## GeSnSTe (P4/mmm, No. 123)
DFT (PBEsol) results
volume per atom: 25.1 Å³ per atom

## Ni3Sn4 (C2/m, No. 12)
PET-MAD-S 1.6 (machine-learned potential) results
volume per atom: 17.7 Å³ per atom
experiment: volume = 17.86 Å³/atom (diffraction)

## rock-salt MgO
PBE+D3 results
volume per atom: 9.4 Å³ per atom
experiment: volume = 9.34 Å³/atom (296 K, diffraction)

## GaAlN2 (P4/mmm)
DFT-LDA results
volume per atom: 8.6 Å³ per atom